Computed values

rhombohedral InSnTe2 in R-3m | linear response in r2SCAN | electron-phonon coupling λ in r2SCAN: 0.98; vs lab value: Sn0.5In0.5Te (alloy, Fm-3m): electron–phonon coupling constant = 0.7542 (doped, by McMillan's formula, McMillan formula from Tc and calorimetric Debye temperature)
hexagonal La5CuBi3 in P63/mcm | r2SCAN | density: 8.07 g/cm³ | cohesive energy: 4.27 eV/atom | states at Fermi level: 0.77 per eV per atom